Simulation summary

| Crystal | Symmetry | System | measured | Functional | Remark | Result |
|---|---|---|---|---|---|---|
| WMoO6 | P21 | +1% biaxial strain in the (001) plane | - | DFT (PBE) | - | calculated smallest direct gap 1.280 eV |
| GaTe | R3m | - | GaTe (P63/mmc): smallest direct gap = 1.45 eV (film, optical transmission) | GW (G₀W₀@PBE) | - | calculated smallest direct gap 1.518 eV |
| tin rhenium sulfide (Sn₃ReS₈) | P6̄m2 | - | - | DFT (r2SCAN) | doubtful: it includes the strain energy of another functional's geometry | energy of formation -0.17 eV/atom |
| tungsten molybdenum sulfide (WMoS₄) | - | two-dimensional structure, fixed WMoSe₄ cell | - | HSE03 | - | calculated band gap 1.37 eV |
| lithium metatantalate | Cmcm | - | - | MACE-MPA-0 (machine-learned potential) | - | energy relative to the Pnma structure 56.97 meV/atom |
| barium tantalum titanium oxide (Ba₃TaTi₂O₉) | P4/mmm | - | - | DFT (PBE) | doubtful: it includes the strain energy of another functional's geometry | energy of formation -3.02 eV/atom |
| intermetallic Pt₃Cu₃Al₂ | R3̄m | - | - | vdW-DF-cx | - | density of states within about 0.2 eV of the Fermi level 0.313 states/eV per atom |
| PdPtGeSi | Pmn2₁ | - | - | DFT (PBEsol) | - | density of states within about 0.2 eV of the Fermi level 0.266 states/eV per atom |
| titanium niobium nitride (TiNb₇N₈) | Pmmm | - | - | DFT (PBE) | doubtful: it includes the strain energy of another functional's geometry | energy of formation -1.26 eV/atom |
| GeSi₅C₆ | P3m1 | - | - | PET-OMAD-S+D3(BJ) (machine-learned potential) | - | bulk modulus 214 GPa |
| Hf₄Se₃S₅ | - | two-dimensional structure, in-plane strain: -2.4%, biaxial | - | RPBE | - | electron affinity 5.11 eV |
| 15R-carborundum | R3m | [0001] axis strained uniaxially by +0.5% | unstrained SiC (phase not stated): hole mass = 1 m_e (mean value) | DFT (PBEsol) | - | hole mass (harmonic mean over directions) 0.702 m_e; energy relative to the unstrained cell 0.437 meV/atom; uniaxial stress, positive in tension 2.712 GPa |
| intermetallic PtCuNi | F4̄3m | - | - | EAM (force field) | - | lowest optical phonon at the zone centre (negative if imaginary) 171.1 cm⁻¹ |
| calcium nickel oxide (CaNi₄O₈) | R3̄m | - | - | DFT (PBE) | - | density of states within about 0.4 eV of the Fermi level 0.488 states/eV per atom; spin polarisation near the Fermi level 31.43 %; largest spin moment on one atom 1.416 μB |
| Na₆CSe | P6̄m2 | - | - | DFT (PBE) | - | volume 23.4 Å³/atom |
| intermetallic CoCu | P6̄m2 | - | - | DFT (PBE) | - | lowest optical phonon at the zone centre (negative if imaginary) 114.4 cm⁻¹ |
| SiGe3O8 | C2 | +2% uniaxial strain along [100] | - | DFT (PBEsol) | - | volume 14.9 Å³/atom |
| TiF₂Br₂ | Cmmm | ε_biax = -2% in the (010) plane | - | PBE+D3(BJ) | - | calculated smallest direct gap 0.568 eV |
| Ga₄BAs₅ | R3m | - | - | LAK | doubtful: it includes the strain energy of another functional's geometry | energy of formation -0.27 eV/atom |
| sodium manganese hafnium fluoride (NaMnHfF₇) | Cmcm | - | - | PBE+U | - | energy of formation -3.58 eV/atom |
| InB3P2Sb2 | R3m | - | - | SevenNet-0 (machine-learned potential) | - | energy of formation 0.20 eV/atom |
| thulium manganese arsenide (Tm₆Mn₆As₁₇) | I4̄3m | - | - | DFT (PBE) | - | energy of formation -0.38 eV/atom |
| In4TeSeS2 | P3m1 | - | - | DFT-LDA | - | lowest optical phonon at the zone centre (negative if imaginary) 20.69 cm⁻¹ |
| SbVSe₄ | - | two-dimensional structure, uniaxially strained in-plane by -0.8%, normal to a shortest lattice vector | - | DFT (PBE) | - | net moment 0.13 μB/atom |